{"compound": "ZrLi2TeO6", "space_group": "R3", "experimental value": "volume = 10.69 Å³/atom (diffraction)", "method": "HSE", "volume [Å³/atom]": 10.7}
{"compound": "Sc3Ir2", "space_group": "P-3m1", "method": "r²SCAN", "volume [Å³/atom]": 19.5}